First-principles data

| formula | space group | system | functional | remark | calculated band-gap energy [eV] | measured |
|---|---|---|---|---|---|---|
| InGaS2 | - | sheet, two layers, turned 180°, S over a hollow | r²SCAN | - | 1.86 | - |
| Na$_{2}$GeO$_{3}$ | Cmc2$_{1}$ | - | HSE06@PBE | - | 5.06 | - |
| WS2 | - | sheet, two layers, turned 180°, S over S | HSE06 | - | 2.27 | - |
| Sn$_{2}$GeSiO$_{8}$ | Cmmm | - | PBE0 | - | 4.16 | - |
| TiMoS$_{4}$ | P-6m2 | - | PBE+D3(BJ) | - | 0.00 | - |
| MoSTe | - | 2D slab, parallel-stacked bilayer, S on top of Te | LDA | - | 0.00 | - |
| In2Al4As4BiP | P3m1 | 1 + 1 superlattice | LAK | - | 0.00 | - |
| PtSeTe | - | sheet, two layers, parallel, Te over Se | PBE+D3(BJ) | - | 0.38 | - |
| In$_{2}$AlGaPAs$_{3}$ | R3m | periodic 2/2 multilayer | r²SCAN | - | 0.25 | - |
| TiTaSiGe | Pmm2 | - | AM05 | - | 0.00 | - |
| Au$_{2}$Pd$_{2}$In$_{3}$Sn | Pmm2 | - | GGA-PBE | - | 0.00 | - |
| InGaSeTe | - | 2D slab, 180°-twisted bilayer, Se-on-In stacking | PBE0@PBE | - | 1.45 | - |
| ZrSnS$_{3}$Se | P3m1 | - | HSE06@PBE | - | 1.23 | - |
| BiSbSTe2 | - | sheet | HSE06 | - | 1.25 | - |
| Ba2F2BrCl | P4mm | 1 + 1 superlattice | revPBE | - | 5.32 | - |
| Ga$_{2}$TeSe | - | 2D slab, 180°-twisted bilayer, Te-on-Ga stacking | HSE06 | - | 1.72 | - |
| Cd$_{2}$SSe | P6$_{3}$mc | - | HSE06 | - | 1.38 | - |
| GeBi2SeTe3 | - | sheet, two layers, parallel, Te over Bi | HSE06 | doubtful: the step to a band edge, which was taken from another method's bands, may not hold here | 0.00 | - |
| CdHgZn$_{2}$Se$_{4}$ | P3m1 | periodic 2/2 multilayer | GGA-PBE | doubtful: the gap is so narrow that the bands may be crossed or inverted | 0.02 | - |
| In$_{2}$Al$_{2}$SbAsP$_{2}$ | Pmm2 | periodic 1/1 multilayer | GW (G0W0 from PBE) | - | 1.03 | - |
| LaLuY2O6 | P3m1 | 2 + 2 superlattice | GGA-PBE | doubtful | 3.61 | - |
| Mn$_{2}$Al$_{2}$SiGe | P4mm | periodic 1/1 multilayer | rSCAN | - | 0.00 | - |
| MgZnCd2Te4 | P-4m2 | 1 + 1 superlattice | WC | - | 1.08 | - |
| Li2Mg2BiAs | Pmm2 | 3 + 3 superlattice | GGA-PBEsol | - | 0.00 | - |
| Ba$_{2}$ZrTiO$_{6}$ | P4/mmm | periodic 1/1 multilayer | HSE06 | - | 3.23 | Ba2ZrTiO6 (alloy, Pm-3m): band gap = 3.3 eV (diffuse reflectance) |
| ZrSiN$_{2}$O | Cc | - | GGA-PBEsol | - | 3.36 | - |
| WMoCo$_{3}$Ni$_{3}$ | P3m1 | periodic 2/2 multilayer | LDA | - | 0.00 | - |
| Ge$_{2}$SbBiSe$_{5}$ | - | 2D slab, parallel-stacked bilayer, Se on top of Sb | rev-vdW-DF2 | - | 0.41 | - |
| calcite-type InBO3 | R-3c | - | LDA | - | 2.75 | band gap = 5.4 eV (powder) |
| Sc$_{2}$Ag$_{4}$MgAl | P4/mmm | periodic 1/1 multilayer | r2SCAN+rVV10 | - | 0.00 | - |
| AlGaNP | Pm | periodic 1/1 multilayer | HSE06 | doubtful: the step to a band edge, which was taken from another method's bands, may not hold here | 0.00 | - |
| SbAsS$_{2}$I$_{2}$ | Pmc2$_{1}$ | periodic 4/4 multilayer | HSE06@PBE | - | 1.94 | - |